- LiAsO₂ (P4mm, no. 99): PBE+D3(BJ) (remark: without LO-TO splitting) highest phonon wavenumber at q = 0 (without LO–TO splitting) 596 cm^-1
- rocksalt ZnO (Fm3̄m, no. 225): PBE (remark: without LO-TO splitting) highest phonon wavenumber at q = 0 (without LO–TO splitting) 210 cm^-1 [lab value: ZnO (P63mc): highest zone-centre phonon 551.7 cm⁻¹ (single crystal, 10 K, inelastic neutron scattering)]
- Ge₃Si (P3̄m1, no. 164), +1.6% uniaxial strain along [0001], other dimensions held: GFN1-xTB (tight binding) (remark: without LO-TO splitting) highest phonon wavenumber at q = 0 (without LO–TO splitting) 315 cm^-1
- fluorite-type CoSi₂, +2% biaxial strain in the (001) plane: PET-OMat-S (machine-learned potential) (remark: without LO-TO splitting) highest phonon wavenumber at q = 0 (without LO–TO splitting) 324 cm^-1
- Li₆CdIn₅ (P3m1, no. 156): MACE-MPA-0 (machine-learned potential) (remark: without LO-TO splitting) highest phonon wavenumber at q = 0 (without LO–TO splitting) 294 cm^-1
- NaGaS₂ (I4/mcm, no. 140): PET-OMat-S (machine-learned potential) (remark: without LO-TO splitting) highest phonon wavenumber at q = 0 (without LO–TO splitting) 374 cm^-1
- InAlP2 (P-4m2), -1% uniaxial strain along [110]: GFN1-xTB (tight binding) (remark: without LO-TO splitting) highest phonon wavenumber at q = 0 (without LO–TO splitting) 371 cm^-1
- B2 TiRu (Pm-3m): LDA (remark: without LO-TO splitting) highest phonon wavenumber at q = 0 (without LO–TO splitting) 233 cm^-1